Simulation summary

monoclinic C<sub>4</sub>GePbSi<sub>4</sub> (space group Cm) / r2SCAN / formation energy 0.28 eV per atom
tetragonal In<sub>2</sub>N<sub>4</sub>ScY (space group P-42m) / PBEsol / lowest optical phonon at the zone centre (negative if imaginary) 112.5 cm⁻¹
tetragonal Se<sub>3</sub>Sn (space group P4/mmm) / LAK (remark: doubtful) / density of states within about 0.2 eV of the Fermi level 0.507 states/eV per atom / mean Fermi velocity 9.211 10⁵ m/s
rhombohedral Al<sub>7</sub>As<sub>3</sub>P<sub>2</sub>Sb<sub>2</sub> (space group R3m), ε<sub>biax</sub> = +3% in the (10-10) plane, all other strains zero / r2SCAN / lowest optical phonon at the zone centre (negative if imaginary) 38.61 cm⁻¹
rhombohedral Al<sub>4</sub>As<sub>4</sub>B<sub>3</sub>P<sub>3</sub> (space group R3m) / LDA / calculated band gap 0.59 eV
tetragonal AlAs<sub>6</sub>In<sub>5</sub> (space group P-4m2) / PET-OMat-S (machine-learned potential) (remark: without LO-TO splitting) / highest zone-center phonon frequency 328 cm⁻¹
rhombohedral Ge<sub>3</sub>Pb (space group R-3m), with the lattice vectors of SnGe<sub>3</sub> / r2SCAN / lowest optical phonon at the zone centre (negative if imaginary) 23.34 cm⁻¹
tetragonal Lu<sub>6</sub>O<sub>2</sub>Pb<sub>3</sub> (space group I4/mmm) / PBEsol / density of states within about 0.4 eV of the Fermi level 0.476 states/eV per atom
orthorhombic O<sub>4</sub>PSb (space group Cmcm) / PBEsol / static dielectric constant 35.6
orthorhombic CaCoOS (space group Cmc2<sub>1</sub>) / r²SCAN0 / largest spin moment on one atom 2.507 μB [experiment: CaCoOS (P63mc): ordered moment = 2.72 μB (for Co, 8 K, neutron powder diffraction)]
trigonal MnOs<sub>2</sub>Sc<sub>2</sub>Sn (space group P-3m1) / MACE-MPA-0 (machine-learned potential) / formation energy -0.22 eV per atom
tetragonal Cs<sub>2</sub>O (space group P4<sub>2</sub>/mnm) / PBEsol+D3(BJ) / volume 31.4 Å³ per atom [experiment: Cs2O (R-3m): volume = 33.10 Å³/atom (diffraction)]
LaZnAl (space group Imm2), -1% biaxial strain in the (001) plane / r²SCAN+SOC / volume 22.7 Å³ per atom
TiAl3-type InPd<sub>3</sub> (space group I4/mmm), under uniaxial strain of +0.75% in the [110] direction / HSE06 / density of states within about 0.2 eV of the Fermi level 0.270 states/eV per atom / mean Fermi velocity 9.405 10⁵ m/s / energy relative to the unstrained cell 0.258 meV/atom / uniaxial stress, positive in tension 0.689 GPa
trigonal AlN<sub>2</sub>Sc (space group P3m1), under uniaxial strain of -0.75% in the [11-20] direction / HSE06 / calculated band gap 4.40 eV
trigonal Ag<sub>2</sub>GaO<sub>4</sub>Tl (space group P-3m1) / PBEsol (remark: without LO-TO splitting) / highest zone-center phonon frequency 637 cm⁻¹